Simulation summary

PbGe2SeTe2 (P3m1) by SCAN+rVV10 -> volume per atom 27.5 Å³/atom
HfIr₂Ga (I4/mmm) by HSE03+SOC -> volume per atom 15.6 Å³/atom
RbNaZn₂Sb₂ (P-3m1) by PBE0 -> calculated band gap 2.02 eV
Y6InBiO2 (Fm-3m) by MS-B86bl -> volume per atom 22.2 Å³/atom
CuGaAl (P4/nmm) by DFT (PBEsol) -> bulk modulus 98 GPa
PtCuAl₄ (R-3m) by revTPSS -> DOS within ~0.2 eV of E_F 0.341 states/eV per atom
ZnIn₃PTe₂Se₂ (P1) by DFT (r2SCAN) -> E_form -0.57 eV atom⁻¹
Ga4PAs2Sb (P-4m2) by DFT (r2SCAN) -> calculated band gap 0.76 eV
Zn₂SnSiO₆ (R3), +2.4% (11-20) biaxial strain by SCAN+rVV10 -> calculated band gap 2.38 eV
NbCo₂Ti (Fm-3m) by DFT (PBEsol) -> volume per atom 13.4 Å³/atom
LiSrCuClF₅ (P1) by HISS -> calculated band gap 3.23 eV
NaCuSe (Cmcm) by PET-MAD-S 1.6 (machine-learned potential) -> volume per atom 21.9 Å³/atom [experimental value: NaCuSe (P4/nmm): volume = 19.11 Å³/atom (diffraction)]
PdPt₂Bi₂ (R-3m), -1% (0001) biaxial strain by hybrid DFT (HSE06) -> lowest ω_opt(Γ) (< 0 if imaginary) 78.06 1/cm
1T-vanadium(IV) sulfide by DFT (r2SCAN) -> net magnetization 0.33 μB/atom
FeCo₂Ge (P4/mmm) by hybrid DFT (HSE06) (remark: doubtful: the cell and its end members may not have kept one structure) -> ΔE_mix vs. Pm-3m Fe₃Ge and Pm-3m Co₃Ge -138.6 meV/atom
Sr2MgTe3 (P-3m1) by DFT (LDA) -> conduction-band effective mass 0.34 m0
CaLa2YRu (P4/mmm) by hybrid DFT (HSE06) (remark: doubtful: it includes the strain energy of another functional's geometry) -> E_form -0.21 eV atom⁻¹
ordered GaP₀.₂As₀.₈ (I-4m2) by evGW@r2SCAN -> calculated lowest direct band-gap energy E_dir 1.843 eV [experimental value: GaP0.2As0.8 (alloy, F-43m): band gap = 1.62 eV (300 K)]
Ga2AlBSb4 (P3m1), -2% biaxial strain in the (0001) plane by DFT (r2SCAN) -> calculated band gap 0.00 eV
Cs3NaS (Pm-3m) by SOGGA -> volume per atom 61.0 Å³/atom
Cu₂CaSnSSe₃ (Cm) by MACE-MPA-0 (machine-learned potential) -> bulk modulus 46 GPa
ordered Sn₀.₂₅Ge₀.₇₅ (P3m1), -2% [11-20] uniaxial strain by DFT (LDA) -> DOS within ~0.2 eV of E_F 0.100 states/eV per atom, E(ε) − E(0) 3.206 meV/atom, uniaxial stress (tension positive) -2.020 GPa
V₃C₂N (Immm) by hybrid DFT (HSE06) -> E_form -0.72 eV atom⁻¹
Cs₄Ag₂TaNbSe₈ (F222) by DFT (PBEsol) -> ε_∞ (isotropic average) 4.685, long-wavelength refractive index n_∞ averaged over polarisation directions 2.165